Simulation summary

According to r2SCAN meta-GGA, NbMo intermetallic in Pm$\bar{3}$m has a c$_{44}$ of 57.58 GPa, a polycrystalline Poisson's ratio ν (Hill average) of 0.345, a v$_{L}$ (polycrystal) of 5.963 km/s, a transverse sound velocity v$_{t}$ of the polycrystalline aggregate of 2.902 km/s and a Debye characteristic temperature from elastic data of 378.6 K. Experiment gives Nb0.5Mo0.5 (alloy, bcc, Im-3m) a Debye temperature of 380 K (calorimetric).
At the r2SCAN meta-GGA level, In3NPAs in P3m1 shows a Debye characteristic temperature from elastic data of 268.2 K.
According to HSE06@PBE, cubic CsPbBr3 in Pm-3m (+3% biaxial strain in the (111) plane, other dimensions held) has a computed E$_{g}$^dir of 2.172 eV.
At the DFT (PBEsol) level, W$_{2}$MoS$_{9}$ (tungsten molybdenum sulfide) in Cmmm shows an enthalpy of formation of -0.06 eV/atom.
At the DFT-LDA level, VCr$_{2}$Sn intermetallic in Fm$\bar{3}$m (remark: doubtful) shows a Debye characteristic temperature from elastic data of 439.5 K.
According to PET-OMAD-S (machine-learned potential), CsTlCl$_{3}$ (cesium thallium chloride) in Fm$\bar{3}$m (under uniaxial strain of +1% in the [111] direction) has an elastic strain energy of 0.060 meV per atom and a stress along the uniaxial loading direction (positive for tension) of 0.044 GPa.
At the DFT-LDA level, Al3NAsSb in P3m1 shows an average DOS within approximately ±0.2 eV of the Fermi level of 0.207 states/eV per atom.
At the MACE-MPA-0 (machine-learned potential) level, ZrSiC$_{2}$ in P3m1 shows a cell volume per atom of 13.4 Å³/atom.
At the DFT (PBEsol) level, wurtzite MgO in P63mc (+0.8% uniaxial strain along [0001]) (remark: without LO-TO splitting) shows a highest phonon wavenumber at q = 0 (without LO–TO splitting) of 519 cm^-1. In the lab, unstrained MgO (rocksalt, Fm-3m) shows a highest zone-centre phonon of 396 cm⁻¹ (single crystal, 300 K, infrared spectroscopic ellipsometry).
According to r2SCAN meta-GGA, SnPb$_{5}$Si$_{2}$ (tin lead silicide) in P3m1 (at 6 gigapascals) has a cell volume per atom of 30.9 Å³/atom.
At the DFT (PBEsol) level, AuCuPdSn intermetallic in P3m1 shows an average DOS within approximately ±0.2 eV of the Fermi level of 0.445 states/eV per atom and an average electron speed at the Fermi level of 7.393 10⁵ m/s.
At the DFT (PBEsol) level, spinel Y2CdS4 in Fd-3m (remark: doubtful) shows a static k value of 14.3.
At the DFT (PBE) level, TiCrSi$_{4}$ (titanium chromium silicide) in P2 shows a cell volume per atom of 13.0 Å³/atom.
According to LAK, Sc2O3 in R-3 (at 4 GPa) (remark: doubtful: it includes the strain energy of another functional's geometry) has an enthalpy with the R$\bar{3}$c phase taken as zero of 84.65 meV per atom.
According to MACE-MPA-0 (machine-learned potential), LaScAl$_{2}$O$_{6}$ (lanthanum scandium aluminum oxide) in P4/nbm (remark: without LO-TO splitting) has a highest phonon wavenumber at q = 0 (without LO–TO splitting) of 873 cm^-1.
At the r2SCAN meta-GGA level, beta-CrPO4 in Cmcm (+1.5% biaxial strain in the (001) plane) (remark: not the ground state) shows a net magnetization of 0.50 μB per atom.